First-principles data

We ran PBEsol on trigonal GeSi<sub>15</sub> (P3m1) (+2.4% [0001]/[11-20] shear strain) (remark: doubtful: the gap is so narrow that the bands may be inverted) and found that its electron band mass is 0.28 m₀.

We ran PBEsol on trigonal Al<sub>2</sub>InO<sub>6</sub>Y (P-3m1) and found that its elastic modulus C<sub>13</sub> is 146.8 GPa, its elastic modulus C<sub>33</sub> is 296.2 GPa, its elastic modulus C<sub>44</sub> is 121.3 GPa, its ν<sub>VRH</sub> is 0.299, its polycrystalline longitudinal elastic wave velocity v<sub>l</sub> is 7.693 km/s and its polycrystalline shear wave velocity is 4.117 km/s.

We ran rev-vdW-DF2 on triclinic Cl<sub>8</sub>NW<sub>2</sub> (P-1) ((001) biaxial strain, ε = +1%) (remark: doubtful) and found that its density of states within about 0.4 eV of the Fermi energy is 0.424 states/eV per atom.

We ran PET-OMat-S (machine-learned potential) on orthorhombic CaCdSSe (Pmm2) (remark: without LO-TO splitting) and found that its ω<sub>max</sub>(Γ) is 271 cm-1.

We ran rVV10 on tetragonal GeO<sub>2</sub>Sn (P4/nmm) ((001) biaxial strain, ε = +0.75%) and found that its strain energy E<sub>s</sub> is 0.985 meV per atom and its half-trace of the in-plane stress tensor (compression negative) is 1.244 GPa.

We ran AM05 on tetragonal O<sub>6</sub>Pb<sub>2</sub>SnZr (P4mm) and found that its electron band mass is 0.37 m₀.

When orthorhombic AsNbPTa (Imm2) ((010) biaxial strain, ε = +1.5%) is calculated with PET-OMat-S (machine-learned potential), the volume is 17.2 Å^3/atom.

When monoclinic Ga<sub>6</sub>N<sub>5</sub>P (Cm) is calculated with SCAN, the computed energy band gap is 0.00 eV.

In experiments on unstrained O3PbTi (tetragonal perovskite, P4mm), the highest zone-centre phonon is 626.8 cm⁻¹ (ceramic, 300 K, unpolarised Raman). When tetragonal O<sub>3</sub>PbTi (P4mm) (+3.6% biaxial strain in (100), no Poisson relaxation) is calculated with LDA (remark: without LO-TO splitting), the ω<sub>max</sub>(Γ) is 667 cm-1.

When L12 Ag<sub>3</sub>In ([001] axis strained uniaxially by +2%) is calculated with PBE (remark: doubtful: the k-mesh, or the interpolation on it, may be too coarse), the calculated density is 9.589 g/cm^3, the nearest-neighbor distance averaged over all atoms is 2.964 angstrom, the min. In–1NN distance is 2.964 angstrom, the d<sub>max</sub> from In to its first coordination shell is 3.010 angstrom and the mean transverse normal strain is -1.053 %.

When rhombohedral Bi<sub>2</sub>FeO<sub>6</sub>Ru (R3) ((0001) biaxial strain, ε = -0.5%) is calculated with PBEsol, the volume is 12.1 Å^3/atom.

We ran PBE on rhombohedral BiLuO<sub>6</sub>Sc<sub>2</sub> (R32) and found that its E<sub>form</sub> is -2.83 eV atom⁻¹.

When KRbCo2O3 (R-3m) is calculated with CHGNet 0.3.0 (machine-learned potential) (remark: not the ground state), the G<sub>VRH</sub> is 8.23 GPa, the modulus of elasticity (Hill average) is 21.95 GPa, the elastic modulus C<sub>11</sub> is 88.01 GPa, the elastic modulus C<sub>12</sub> is 55.89 GPa, the elastic modulus C<sub>13</sub> is -1.05 GPa and the elastic modulus C<sub>33</sub> is 13.32 GPa.

In experiments on PbSe (cubic, Fm-3m) at ambient pressure, the band gap is 0.27 eV (300 K). When rock-salt PbSe (Fm-3m) (pressure: 4 GPa) is calculated with GW (G₀W₀@PBE), the computed energy band gap is 0.49 eV.

We ran SevenNet-0 (machine-learned potential) on orthorhombic AuCuSn<sub>8</sub> (C222) ([010] axis strained uniaxially by +1%) and found that its strain energy E<sub>s</sub> is 0.233 meV per atom and its uniaxial stress (+ tensile, − compressive) is 0.291 GPa.

We ran r²SCAN on trigonal CN<sub>2</sub>TiW<sub>2</sub> (P3m1) (pressure: 2 GPa) and found that its lattice parameter a is 3.090 angstrom, its lattice constant c is 17.54 angstrom, its calculated density is 10.43 g/cm^3, its nearest-neighbor distance averaged over all atoms is 1.950 angstrom and its mean distance d<sub>avg</sub> of the 4 nearest atoms from the Ti site is 1.946 angstrom.

When trigonal AlCu<sub>2</sub>GaO<sub>4</sub> (P-3m1) is calculated with HSEsol, the computed lowest direct bandgap is 3.976 eV.

We ran PBE on orthorhombic AlGaLi<sub>2</sub>O<sub>4</sub> (C222<sub>1</sub>) ((001) biaxial strain, ε = -1%) and found that its volume is 11.0 Å^3/atom.

We ran PBE on NiMo2 (P-3m1) (on the lattice of NiAl2) and found that its density of states within about 0.2 eV of the Fermi energy is 1.149 states/eV per atom.

We ran PBEsol on tetragonal HfO<sub>6</sub>Pb<sub>2</sub>Zr (P4/mmm) (with the lattice vectors of Pb<sub>2</sub>ZrTiO<sub>6</sub>) and found that its computed energy band gap is 2.28 eV.

We ran GFN1-xTB (tight binding) on Chevrel-phase LiMo<sub>6</sub>Se<sub>8</sub> and found that its volume is 20.5 Å^3/atom.

When Zr2AgC (P63/mmc) is calculated with r²SCAN, the calculated density is 7.213 g/cm^3, the nearest-neighbor distance averaged over all atoms is 2.490 angstrom, the lattice parameter a is 3.296 angstrom, the lattice constant c is 14.80 angstrom and the mean distance d<sub>avg</sub> of the 12 nearest atoms from the Ag site is 3.186 angstrom.

When YTaO4 (M' monoclinic, P2/c) is measured, the formation enthalpy is -2067 kJ/mol (powder, 298 K, oxide melt solution calorimetry with literature oxide enthalpies). When YTaO4 (Pmn21) is calculated with PBEsol, the E<sub>form</sub> is -3.15 eV atom⁻¹.

In experiments on BrNa (Fm-3m), the band gap is 7.5 eV (NaCl structure, approximate value). We ran HSE03 on NaCl-type BrNa and found that its computed lowest direct bandgap is 5.176 eV.

As measured, BiS2Tl (R-3m) has a volume of 26.59 Å³/atom (295 K, diffraction). When rhombohedral BiS<sub>2</sub>Tl (R-3m) is calculated with SevenNet-0 (machine-learned potential), the volume is 28.0 Å^3/atom.

When InSc2BN4 (Cm) is calculated with MACE-MPA-0 (machine-learned potential), the volume is 12.5 Å^3/atom.

We ran PW91 on orthorhombic SiTi (Cmmm) (+3.38% [010]/[001] shear strain) and found that its density of states within about 0.2 eV of the Fermi energy is 0.576 states/eV per atom, its avg. Fermi velocity v<sub>F</sub> is 4.164 10⁵ m/s, its strain energy E<sub>s</sub> is -0.465 meV per atom and its shear stress is -0.141 GPa.

We ran r²SCAN on LaPd5 (P6/mmm) (+1.5% biaxial strain in the (0001) plane) and found that its density of states within about 0.2 eV of the Fermi energy is 0.814 states/eV per atom and its half-trace of the in-plane stress tensor (compression negative) is 2.926 GPa.

We ran PBE on orthorhombic GeNb<sub>3</sub>SnV<sub>3</sub> (Pmm2) ([010] axis strained uniaxially by -1.6%) and found that its volume is 16.2 Å^3/atom.

We ran PBE+U on monoclinic F<sub>7</sub>MnTa (P2<sub>1</sub>/m) and found that its lattice parameter a is 5.406 angstrom, its b lattice parameter is 8.046 angstrom, its lattice constant c is 5.722 angstrom and its β (conventional cell) is 93.90 deg.

We ran PBE on a freestanding sheet of GaNaSSe (remark: doubtful) and found that its electron work function is 6.53 eV.

In experiments on unstrained GeO2 (P3221), the volume is 13.53 Å³/atom (diffraction). When alpha-quartz GeO<sub>2</sub> ((0001) biaxial strain, ε = +2%) is calculated with LAK, the volume is 14.3 Å^3/atom.